Calculated properties

dicobalt silicide in Pnma, orthorhombic by r2SCAN+DMFT at 600 K with a fixed double counting => change in resistivity ρ on lowering the assumed scattering rate from Γ to Γ/10 67 %
TiW$_{3}$P$_{4}$ in Pm, monoclinic by DFT (r2SCAN) => E$_{form}$ -0.62 eV/atom
lanthanum orthoantimonate in Pbcn, orthorhombic, temperature: 300 by hybrid DFT (HSE06) => HSE06 lattice thermal conductivity κ$_{lat}$ in the c direction at 300 K from the phonon Boltzmann equation 4.25 W m⁻¹ K⁻¹
InNb3O9 in P21/m by DFT (r2SCAN) => E$_{form}$ -2.65 eV/atom
Li$_{6}$V$_{2}$O$_{7}$ in P$\bar{1}$, triclinic by DFT (r2SCAN) => net magnetization 0.00 μB per atom
Hf$_{2}$TaGe$_{2}$ in P4/mbm, tetragonal by the bands' velocities (r2SCAN, with PBEsol's spin-orbit correction) => ħω_p (r2SCAN, incl. any SOC correction) 3.49 eV
scandium dioxide in C2/m, monoclinic by DD-RSH-CAM => calculated energy band gap 6.72 eV
NbMnCo$_{4}$ in F$\bar{4}$3m, cubic by DFT (r2SCAN) => shear elastic modulus 76 GPa, Young's modulus 200 GPa
iridium ditelluride in C2/m, monoclinic by DFT (r2SCAN) => volume 24.3 Å3/atom; vs experiment: IrTe2 (C2): volume 23.77 Å³/atom (100 K, diffraction)
copper diphosphide in P2$_{1}$/c, monoclinic by DFT (r2SCAN) => calculated E$_{P}$ at the smallest direct gap 0.09 eV
RbGe$_{3}$As$_{3}$ in Pnma, orthorhombic by Boltzmann equation in r2SCAN => Wigner coherence term as a fraction of the total lattice thermal conductivity at 300 K (r2SCAN, Boltzmann transport) 4.40 %, max-to-min anisotropy ratio of the phonon thermal conductivity at 300 K from r²SCAN BTE calculations 12.93, 300 K lattice thermal conductivity (LTC) in the lowest-κ direction from r2SCAN Boltzmann transport calculations 0.35 W m⁻¹ K⁻¹, mean relative phonon linewidth at 300 K (BTE, r2SCAN) 1.60 %, Tr(κ$_{L}$)/3 at 300 K from DFT (r2SCAN) and the Boltzmann transport equation 1.90 W m⁻¹ K⁻¹
ScSe3 in Cmcm by r2SCAN, intrinsic part, bands filled at 300 K => spin Hall conductivity σ$_{SH}$ from the r2SCAN meta-GGA 64 ħ/e S/cm, unconventional spin Hall conductivity (r²SCAN, spin polarisation along the spin flow) 86 ħ/e S/cm